Calculated properties

We ran DFT-r2SCAN on YCo$_2$Al$_9$ in P6/mmm, #191 and found that its lightness in the CIE L*a*b* color space is 82, its CIELAB a* is -1, its CIE 1976 b* coordinate is 4 and its colour coordinate C* (CIELAB) is 4. We ran DFT-r2SCAN on NaSO$_2$ in P2/c, #13 and found that its conduction-band effective mass is 1.90 m₀. We ran r2SCAN + spin-orbit coupling on MgMn3Fe3P4 in P-6m2 and found that its magneto-crystalline anisotropy energy density K$_{MCA}$ is 0.93 MJ/m³ and its magneto-crystalline anisotropy energy E$_{MCA}$ is 0.14 meV per magnetic atom. We ran DFT-r2SCAN on BaNpMoO$_6$ in P312, #149 and found that its volume per atom is 16.8 A^3/atom. We ran DFT-r2SCAN on MgRh$_2$Ga in P4/mmm, #123 and found that its Bader volume averaged over Mg sites is 5.1 Å^3, its Bader volume averaged over Rh sites is 20.0 Å^3 and its Bader volume averaged over Ga sites is 11.1 Å^3. When K$_2$SnF$_8$ in C2/m, #12 is calculated with DFT-r2SCAN, the energy above the convex hull is 22 meV per atom, the cohesive energy E$_c$ is 3.52 eV atom⁻¹, the ρ$_{calc}$ is 3.05 g/cm^3 and the SOC-corrected formation energy is -2.430 eV atom⁻¹. When Ni$_2$Zn$_2$Al in Imma, #74 is calculated with DFT-r2SCAN, the size of the Al NMR quadrupolar coupling C$_Q$ is 9.24 MHz and the Al NQR frequency ν$_{NQR}$ (highest line) is 2.67 MHz. We ran DFT-r2SCAN on CaSc$_2$ in P4/nmm, #129 and found that its EFG tensor eigenvalue V$_{zz}$ for Ca is -1.40 ×10²¹ V/m², its Ca quadrupolar asymmetry parameter η$_Q$ is 0.00, its size of the Ca NMR quadrupolar coupling C$_Q$ is 1.38 MHz and its Ca NQR frequency ν$_{NQR}$ (highest line) is 0.296 MHz. We ran DFT-r2SCAN on YbH$_2$P$_2$O$_7$ in C2/c, #15 and found that its ρλ along the worst axis is 632 ×10⁻¹⁶ Ω m². We ran r2SCAN+U on CoIn$_2$NpO$_8$ in C2/m, #12 and found that its EFG tensor eigenvalue V$_{zz}$ for Co is -8.68 ×10²¹ V/m², its Co quadrupolar asymmetry parameter η$_Q$ is 0.39, its size of the Co NMR quadrupolar coupling C$_Q$ is 88.2 MHz, its Co NQR frequency ν$_{NQR}$ (highest line) is 18.6 MHz, its EFG tensor eigenvalue V$_{zz}$ for In is 8.47 ×10²¹ V/m² and its In quadrupolar asymmetry parameter η$_Q$ is 0.65. We ran DFT-r2SCAN on Ag$_4$PaF$_{10}$ in I4/m, #87 and found that its mean Bader charge on silver atoms is 0.96 e, its mean Bader charge on protactinium atoms is 3.28 e and its mean Bader charge on fluorine atoms is -0.71 e. When BaNi$_2$Ga$_9$ in P6/mmm, #191 is calculated with DFT-r2SCAN, the unscreened Drude plasma energy is 4.16 eV, the minimum principal-axis bare plasma energy ħω_p,min is 4.03 eV, the lowest plasmon energy is 13.27 eV, the plasmonic figure of merit −ε′/ε″ at 633 nm is 0.37, the absorptance averaged over the solar spectrum in the opaque limit is 32 % and the luminous transmittance of a 10 nm thick film is 14 %. When K$_2$TiBr$_2$Cl$_4$ in I4/mmm, #139 is calculated with r2SCAN+rVV10, the volume per atom is 26.9 A^3/atom. When C$_6$H$_4$AgNO$_2$ in P2$_1$/c, #14 is calculated with DFT-HSE06, the calculated electronic band gap is 3.66 eV. We ran r2SCAN + spin-orbit coupling on C$_{10}$H$_{10}$Cl$_6$OZr in P$\bar{1}$, #2 and found that its hole-band spin splitting is 0.00 meV, its coefficient α of the SOC-induced valence-band spin splitting is 0.00 eV Å, its conduction-band spin splitting Δ$_c$ is 0.00 meV and its conduction-band spin-splitting coefficient α is 0.00 eV Å. In the lab, U3As4 (I-43d) shows an ordered moment of 1.85 μB (single crystal, for U, 4 K, magnetisation along the [111] easy axis). We ran DFT-r2SCAN on Th3P4-type U3As4 in I-43d and found that its local magnetic moment on U is 2.03 Bohr magnetons and its local magnetic moment on As is -0.18 Bohr magnetons. When ScCrTeO6 in P-31c is calculated with r2SCAN+U, the conduction-band effective mass is 1.30 m₀. When K2InTiI6 in P1 is calculated with r2SCAN+U+rVV10, the Ti–I nearest-neighbor distance is 2.83 Å, the In–I nearest-neighbor distance is 3.28 Å and the K–I nearest-neighbor distance is 3.48 Å. When Fe$_5$Pt in Cmmm, #65 is calculated with DFT-r2SCAN, the ρλ along the worst axis is 11.4 ×10⁻¹⁶ Ω m² and the spin polarisation of the current is 68 %. When Ir$_2$TiAl in I4/mmm, #139 is calculated with DFT-r2SCAN, the 400–700 nm absorption cross section per volume of a sphere in water in the small-particle limit is 7.6 μm²/μm³ and the 700–1350 nm absorption cross section per volume of a sphere in water in the small-particle limit is 3.8 μm²/μm³. We ran DFT-r2SCAN on ordered CoGa$_{0.75}$Al$_{0.25}$ in P4/mmm, #123 and found that its mean Bader charge on cobalt atoms is -0.73 e, its mean Bader charge on gallium atoms is 0.30 e and its mean Bader charge on aluminum atoms is 2.01 e. When Y$_2$GeTe$_4$ in C2/m, #12 is calculated with r2SCAN + spin-orbit coupling, the hole-band spin splitting is 0.00 meV, the coefficient α of the SOC-induced valence-band spin splitting is 0.00 eV Å, the conduction-band spin splitting Δ$_c$ is 0.00 meV and the conduction-band spin-splitting coefficient α is 0.00 eV Å. We ran DFT-r2SCAN on Ti$_3$PS$_3$ in I4$_1$32, #214 and found that its G is 63.6 GPa, its Young modulus is 154 GPa, its ν is 0.21, its ρ$_{calc}$ is 3.76 g/cm^3, its bulk modulus under hydrostatic loading is 88.6 GPa and its elastic anisotropy (universal index) is 0.41. We ran DFT-r2SCAN on Li4Pt2AlGe in P-4m2 and found that its 400–700 nm absorption cross section per volume of a sphere in water in the small-particle limit is 41 μm²/μm³ and its 700–1350 nm absorption cross section per volume of a sphere in water in the small-particle limit is 2.1 μm²/μm³.